Computed values

formula & space group & system & lab value & theory & remark & result \\
\hline
GeSi$_2$O$_6$ & #5 & - & - & PBE0@PBE & - & calculated largest E$_g$ near the Fermi energy 7.468 eV; calculated HOMO-LUMO energy gap ΔE$_{HL}$ 7.468 eV \\
zinc-blende tin carbide(110) & - & slab thickness 5.3 Å, H-passivated & - & DFT-PBEsol & - & excess energy per unit surface area vs. the bulk and free H$_2$ molecules -0.222 J m⁻² \\
SnHf2Se6 & - & sheet & - & DFT-PBE & - & calculated band gap 0.42 eV \\
Ba4As3 & I-43d & neutral O interstitial, 28-atom cell, As-rich & - & MACE-MPA-0 (machine-learned potential) & - & formation energy -3.48 eV \\
NiB & Cmcm & Ag substituting for Ni, 1 in 12 & - & DFT-PBE & - & N(E) within ~0.4 eV of E$_F$ 0.337 states/eV per atom \\
monoclinic indium monoselenide & - & freestanding sheet, 4-layer slab & InSe (layered, R3m): electron affinity 4.45 eV (few layers) & PBE+D3 & - & E$_{vac}$ − E$_{CBM}$ 4.20 eV \\
LaSO & Cmce & (110) surface, 8.1 Å film & - & DFT-PBE & - & E$_{vac}$ − E$_{CBM}$ 1.85 eV \\
SnPtS$_4$ & #10 & freestanding sheet, 4-layer slab & - & PBE+D3(BJ) & - & energy of cleavage 0.45 J m⁻² \\
Ti$_2$Pt$_2$GeSi & #160 & zirconium replacing titanium (10-fold site), -0.8% (0001) biaxial strain ({111} of the parent cubic lattice), 1 out of 8 replaced & - & DFT-PBE & - & cell parameter a 4.168 Å; unit-cell parameter c 20.91 Å; ⟨d⟩ from the doped site to its 10 NNs 2.854 Å; lattice volume change on a per-atom basis 0.857 % \\
B2CTe & P3m1 & sheet, 5 layers & - & PBE+rVV10L & - & calculated band gap 0.00 eV \\
Ag$_5$CuSn$_2$ & #6 & with +0.8% equibiaxial strain parallel to (001) in the ordered crystal's frame & - & DFT-PBEsol & - & N(E) within ~0.4 eV of E$_F$ 0.268 states/eV per atom \\
ilmenite TiFeO3 & R-3 & (10-11) surface, 8.3 Å film & - & DFT-PBEsol & - & net magnetization 0.80 μB/atom \\
D022 vanadium trialuminide(100) & - & 3.8 Å thick film & - & DFT-PBE & - & avg. NN distance r$_{NN}$ 2.659 Å; slab thickness between the outermost nuclei 1.930 Å; shortest interatomic distance 2.616 Å \\
MoGeSi & #107 & neutral missing molybdenum atom, 27-atom host supercell & - & DFT (LDA) & - & N(E) within ~0.4 eV of E$_F$ 0.183 states/eV per atom \\
PZT 50/50 & #99 & neutral missing lead atom (site 2 of 2), 30 atoms per supercell, pure elements as reference & - & DFT (LDA) & doubtful: it includes the strain energy of another functional's geometry & formation energy 5.57 eV \\
RuIr$_2$Si$_6$ & #164 & neutral missing iridium atom, 36 atoms per supercell, pure elements as reference & - & LAK & doubtful: it includes the strain energy of another functional's geometry & formation energy 2.28 eV \\
CdInAlO$_4$(11$\bar{2}$0) & #160 & 6.7 Å thick film & - & PW91 & doubtful: it includes the strain energy of another functional's geometry & γ$_{surf}$ 0.88 J m⁻² \\
PtMoSe$_3$Te & #156 & neutral tellurium-on-platinum antisite defect, 24 atoms per supercell, pure elements as reference & - & SCAN & doubtful: it includes the strain energy of another functional's geometry & formation energy 0.77 eV \\
tetragonal scheelite BVO(001) & - & 8.7 Å thick film & - & optB86b-vdW & doubtful: it includes the strain energy of another functional's geometry & γ$_{surf}$ 0.66 J m⁻² \\
Bi$_2$Sb$_2$STe$_5$ & #12 & - & - & PET-MAD-S 1.6+D3(BJ) (machine-learned potential) & - & formation energy -0.24 eV atom⁻¹ \\
CrSBr & Pmmn & sheet, 1 layer & - & DFT (LDA) & - & E$_{vac}$ − E$_{CBM}$ 5.47 eV \\
ZrSnSe$_2$Te$_2$ & #6 & freestanding sheet, 2-layer slab & - & DFT (r2SCAN) & - & N(E) within ~0.2 eV of E$_F$ 0.243 states/eV per atom \\
chalcopyrite cadmium germanium arsenide & - & neutral arsenic-on-germanium antisite defect, 32-atom host supercell & - & DFT (r2SCAN) & - & average outward relaxation of the first-neighbor shell around the defect 0.069 Å; maximum host-atom displacement Δr$_{max}$ 0.069 Å \\
bcc vanadium & - & neutral vanadium vacancy, 32-atom host supercell & - & DFT (r2SCAN) & - & average outward relaxation of the first-neighbor shell around the defect -0.174 Å; maximum host-atom displacement Δr$_{max}$ 0.174 Å \\